Simulation summary

monoclinic CdPt2YCa (space group C2); PBEsol; volume per atom 21.3 Å3/atom
orthorhombic CuBa2Se3 (space group Immm); PBEsol; volume per atom 29.0 Å3/atom
orthorhombic AuAlSrS3 (space group Cmcm); MS1; directionally averaged hole effective mass (harmonic mean) 0.873 mₑ
hexagonal Ta4Sr2Pb5BaO18 (space group P-6); r2SCAN+rVV10; directionally averaged hole effective mass (harmonic mean) 1.192 mₑ; enthalpy of mixing ΔH_mix from the P63/m end members Ba3SrTa2O9 and Pb3SrTa2O9 -6.427 meV/atom
HfRu2Si2 (space group I4/mmm); PBEsol+DMFT; largest lasting magnetic moment of any d shell in the paramagnetic regime 0.000 μ_B; maximum short-time (τ = 0) d-shell moment 1.411 μ_B; quasiparticle mass renormalization 1.062
tetragonal SnAl2Te (space group I-42d); LDA (remark: doubtful: it includes the strain energy of another functional's geometry); formation enthalpy -0.08 eV atom⁻¹
rhombohedral Co4P4SeS3 (space group R3); PBEsol (remark: without LO-TO splitting); maximum zone-center phonon frequency (no LO-TO splitting) 456 1/cm
orthorhombic MgGeZn2O4 (space group Pmm2); HSE06; computed Eg (direct) 3.425 eV
orthorhombic InBr (space group Cmcm); HSE06; volume per atom 33.8 Å3/atom; vs expt.: volume = 32.67 Å³/atom (diffraction)
orthorhombic AgPdSrLa (space group Amm2); PBEsol; ρ(300 K) 29.9 μΩ cm
cubic Ga4Mn (space group Im-3m); LDA; average DOS within approximately ±0.4 eV of the Fermi level 0.526 states/eV per atom; largest local magnetic moment (spin contribution) 0.781 μ_B; vs expt.: ordered moment = 0.8 μB (for Mn, at 1.5 K, by neutron powder diffraction, on a polycrystal)
tetragonal Zr5GeTa2C2 (space group I4/mmm); HISS (remark: doubtful: the cell and its end members may not have kept one structure); enthalpy of mixing ΔH_mix from the Pm-3m end members Zr3TaC and Ge3TaC -76.37 meV/atom
dhcp Pd, +1.6% uniaxial strain along [11-20]; MEAM (force field); E_strained − E_unstrained 1.630 meV/atom; σ_uniaxial (tensile > 0) 2.123 GPa
hexagonal Zn2Pt4YCa (space group P-6m2); PET-OMat-S (machine-learned potential); arithmetic mean of the Voigt and Reuss shear moduli 36.27 GPa; Young's modulus (Voigt–Reuss–Hill average) 94.81 GPa; elastic constant C11 157.7 GPa; elastic constant C12 88.01 GPa; elastic constant C13 46.26 GPa; elastic constant C33 99.03 GPa
tetragonal HgMgTe2 (space group I-42d); PET-OMat-S (machine-learned potential); elastic constant C44 17.69 GPa; νH 0.342; speed of sound (longitudinal, polycrystalline) 3.022 km s⁻¹; S-wave velocity of the polycrystalline material 1.482 km s⁻¹; θD from the mean sound velocity 150.6 K
wurtzite ZnS (space group P63mc); PET-OMat-S+D3(BJ) (machine-learned potential) (remark: without LO-TO splitting); maximum zone-center phonon frequency (no LO-TO splitting) 337 1/cm; vs expt.: ZnS (F-43m): highest zone-centre phonon = 277 cm⁻¹ (Raman scattering at room temperature)